DFT results

Fe₃TiScSi (#186) | DFT-r2SCAN | cell volume per atom 13.6 Å3/atom
BeBP₃ (#109) | DFT-r2SCAN | magnetic moment per atom 0.00 μB/atom
Sr3Co2O6 (Ccce) | r²SCAN+U | magnetic moment per atom 0.00 μB/atom [measured: Sr3Co2O6 (R-3c): saturation moment per atom 0.4091 μB (powder, in a saturating field, SQUID magnetometry)]
WCu₃Se₅ (#113) | r²SCAN+rVV10 | magnetic moment per atom 0.00 μB/atom
Cu2MgSiTe4 (I-42m) | DFT-r2SCAN | incompressibility 52 GPa
MgZnScAlSe5 (R3m) | HSE06, on optB86b-vdW's cells | HSE06 band gap change under 1% in-plane tensile strain 86 meV
ZrScY₂O₅N (#187) | DFT-r2SCAN | magnetic moment per atom 0.00 μB/atom
A15 triniobium aluminide(110) (#223) | DFT-PBEsol | surface energy 2.50 J/m2
Sc₂CoSrS₆ (#8) | DFT-r2SCAN | cell volume per atom 19.8 Å3/atom
Rb10MnGa3Al6O20(OH)4 (P1) | DFT-HSE06 | calculated electronic band gap 1.52 eV
VPtSbS₆ (#11) | r²SCAN+rVV10 (remark: the magnetic order is undecided) | highest magnetic moment on any atom 1.23 μ_B | net magnetization 0.07 T | abs((N_↑ − N_↓)/(N_↑ + N_↓)) at EF 51 %
Ti₃BC₂ (#63) | DFT-r2SCAN | incompressibility 234 GPa
TaZrB₂ (#31), no spin | DFT-r2SCAN | cell volume per atom 12.3 Å3/atom
InMg₄PSe₄ (#139) | r²SCAN+rVV10 | magnetic moment per atom 0.00 μB/atom
Y₂LaP₃ (#11) | r²SCAN+rVV10 | magnetic moment per atom 0.00 μB/atom
Ba4Mn2TiSbO11 (I41md) | DFT-r2SCAN | incompressibility 125 GPa
Mn₂CrBa₂P₂O₂ (#139) | DFT-HSE06 | calculated electronic band gap 1.47 eV
In₃Sc₃N₂O₂F₂₀ (#1), start: r²SCAN | G0W0@r²SCAN | min. Eg^dir (G0W0, r2SCAN start) 7.31 eV | ΔEg (direct minus fundamental, G0W0 from r²SCAN) 0.05 eV
Be₃Pd₂Fe (#123), double counting: fixed, bands: r2scan, kelvin: 600 | r²SCAN+DMFT at 600 K with a fixed double counting | spectral weight on magnetic ions normalised to the total at the poorer edge of the DMFT energy gap, assigned 0 if there is no gap or a broad band sets it 0.00 %
ReRuO₄ (#30), double counting: following, bands: r2scan, kelvin: 600 | r²SCAN+DMFT at 600 K, paramagnetic | charge gap of the paramagnetic DMFT solution 0.0 eV | mass enhancement m*/m from DFT+DMFT 1.00 | largest persistent on-site moment along one axis in the paramagnetic DMFT solution 0.00 μ_B | largest instantaneous local magnetic moment along one axis from DMFT 1.33 μ_B
GaMn₂LuGe (#107) | DFT-r2SCAN | magnetic moment per atom 0.00 μB/atom
L12 Ni₃Ge (#221) | DFT-PBEsol | Allen–Dynes logarithmic average frequency 16.2 meV | λ⟨ω²⟩ 43 meV²
Mn₂CoBiO₆ (#13) | r²SCAN+U+rVV10 | formation energy per atom -1.66 eV/atom
vanadium monoxide (VO) (#187) | r²SCAN+U | formation energy per atom -1.76 eV/atom [measured: VO (face-centred cubic, Fm-3m): formation enthalpy -431.8 kJ/mol, or -2.238 eV/atom (298 K)]